DFT results

formula, symmetry, system, theory, remark, result, lab value
ordered AlP0.875As0.125, Cm, +2% biaxial strain parallel to (010), DFT (PBEsol), doubtful, average electron effective mass 0.19 m_0, -
TaMoN, I-4m2, -, DFT (PBE), doubtful: it includes the strain energy of another functional's geometry, enthalpy of formation -0.62 eV atom⁻¹, -
WGeSi, I4mm, "+2.25% biaxial strain in (100), no Poisson relaxation", vdW-DF2, -, density of states N(E) averaged over approximately E_F ± 0.2 eV 0.224 states/eV per atom; mean magnitude of the group velocity on the Fermi surface 4.546 10⁵ m/s, -
ordered Al2Ge0.5Si0.5S5, Pmn2_1, +1.6% biaxial strain parallel to (001), PET-OMat-S (machine-learned potential), -, volume 22.4 Å³/atom, -
MoSSe, Imm2, -, r2SCAN meta-GGA, -, theoretical band-gap energy 0.83 eV, "MoSSe (P3m1): band gap = 1.96 eV (film, 1 layer, 13 K, scanning tunnelling spectroscopy)"
Ga4Al2P3Sb3, P-4m2, +2.4% [110] uniaxial strain, SevenNet-0 (machine-learned potential), -, "total energy per atom referenced to zero strain 1.913 meV per atom; uniaxial stress (+ tensile, − compressive) 1.052 GPa", -
Nb2VRe, P2/m, "+2% strain along the [010] axis, no transverse cell relaxation", DFT (PBEsol), -, theoretical band-gap energy 0.00 eV, -
As2Te2S, R3m, -, PBE+D3(BJ), -, volume 24.1 Å³/atom, -
Ru4CoNiAl6, Cmmm, +1% biaxial strain in the (001) plane, DFT (PBEsol), -, volume 12.8 Å³/atom, -
calcium hexaboride, Pm-3m, -, DFT (PBEsol), -, lowest ω_opt(Γ) (< 0 if imaginary) 122.2 1/cm, -
Ru2NiAl, Fm-3m, external pressure of 6 GPa, DFT (PBEsol), -, density of states N(E) averaged over approximately E_F ± 0.2 eV 1.098 states/eV per atom; mean magnitude of the group velocity on the Fermi surface 2.837 10⁵ m/s, -
MgZnO2, P3m1, +3% uniaxial strain along [11-20], GW (G0W0@PBEsol), -, theoretical band-gap energy 3.43 eV, Mg0.5Zn0.5O (alloy): band gap = 4.5 eV (film)
Ti2Fe4InAs, R-3m, -, SCAN, -, volume 12.5 Å³/atom, -
InGaAsBi, Cm, -, MACE-MPA-0 (machine-learned potential), -, incompressibility 41 GPa, -
SnGe2C, P3m1, -, DFT-LDA, -, lowest ω_opt(Γ) (< 0 if imaginary) 42.37 1/cm, -
Zr2Ge2PBr, P4mm, -, PET-MAD-S 1.6 (machine-learned potential), without LO-TO splitting, maximum zone-center phonon frequency (no LO-TO splitting) 270 1/cm, -